## Cs4Pt2S2TeSe (Cm)
HSE06 hybrid DFT results
calculated band gap E_g: 2.1 eV

## CsRbLi2Te2 (P4mm)
evGW0@r2SCAN results
calculated band gap E_g: 3.9 eV

## TiCu2Al (Fm-3m), (110) plane strained biaxially by +2%, remaining dimensions unchanged
HSE06 hybrid DFT results
calculated band gap E_g: 0.0 eV

## Sr2H3Br (P-3m1)
DFT (PBEsol) results
calculated band gap E_g: 1.8 eV

## InScY4Sb6 (Cm)
HSE06 hybrid DFT results
calculated band gap E_g: 0.0 eV

## HfZrTiS6 (Cm), +2.4% uniaxial strain along [010], other dimensions held
DD-RSH-CAM results
calculated band gap E_g: 1.5 eV

## Cd3Zn2S4Se (R3m)
PBE0+SOC results
calculated band gap E_g: 2.3 eV

## HfNbSe2Te2 (P-3m1)
optB88-vdW results
calculated band gap E_g: 0.0 eV

## GeBiSe3 (P-31m)
HSE06+D3(BJ) results
calculated band gap E_g: 0.7 eV

## Ti3Cu4Ge2 (P-62m)
HSE06 hybrid DFT results
calculated band gap E_g: 0.0 eV

## Ti6Ga2BC (Fm-3m)
r2SCAN meta-GGA results
calculated band gap E_g: 0.0 eV

## Ti2VSi3 (Amm2)
mBEEF results
calculated band gap E_g: 0.0 eV

## FrCs3Br4Cl4 (Amm2)
HSE06 hybrid DFT results
calculated band gap E_g: 3.8 eV

## Al2BP2As (I-4m2), -2.4% biaxial strain in the (001) plane, other dimensions held
DSH results
calculated band gap E_g: 1.5 eV

## Cs3WO3F3 (R3)
DFT (PBEsol) results
calculated band gap E_g: 4.6 eV

## ordered In0.25Al0.75P (Pmm2)
DFT (PBEsol) results
calculated band gap E_g: 1.4 eV

## RuCu2Al (F-43m)
TPSS results
calculated band gap E_g: 0.0 eV

## In5NP2As2 (R3m), under an applied pressure of 2 GPa
HSEsol results
calculated band gap E_g: 0.0 eV

## tetragonal KN3, -2% strain applied along the [100] axis
DD-r2SCANH results
calculated band gap E_g: 7.7 eV

## AlN (P42/mnm)
HSE06 hybrid DFT results
calculated band gap E_g: 5.2 eV
measured: AlN (phase not stated): band gap = 6.2 eV (298 K, second group's measurement, ±0.1 eV, optical absorption)

## GaGeTe (C2/m), +2.25% uniaxial strain along [100], other dimensions held
PBE0-1/3 results
calculated band gap E_g: 1.5 eV

## NaMoAl2F6 (Fm-3m), on the lattice of NaMoTl2F6
HISS results
calculated band gap E_g: 3.2 eV

## Al2Sn2Se3S (Fmm2), -1.5% uniaxial strain along [010]
DFT-LDA results
calculated band gap E_g: 0.0 eV

## Cu2HgSiS4 (Pc), [001]–[010] shear strain: +1.5%
HSE06 hybrid DFT results
calculated band gap E_g: 2.0 eV

## SrSnP (P4/nmm)
r2SCAN meta-GGA results
calculated band gap E_g: 0.0 eV
measured: band gap = 0 eV (a metal, no gap)

## LaSb2O4I (P4/mmm)
DD-r2SCANH+SOC results
calculated band gap E_g: 1.4 eV

## RuNiAl2 (Cmmm)
DFT-LDA results
calculated band gap E_g: 0.0 eV

## Sb4Se4TeS (P2/m)
HSE06+D3(BJ) results
calculated band gap E_g: 0.2 eV

## Cu2SiS2Te (Imm2), under an applied pressure of 16 GPa
DFT (PBEsol) results
calculated band gap E_g: 0.6 eV

## CdZn3S2Se2 (Amm2), fixed MgZn3S2Se2 cell
DD-RSH-CAM results
calculated band gap E_g: 2.9 eV

## rhombohedral KNbO3 (R3m)
HSE06 hybrid DFT results
calculated band gap E_g: 3.6 eV

## InAl2N3 (Cc), on the lattice of GaAl2N3
HSE06 hybrid DFT results
calculated band gap E_g: 3.8 eV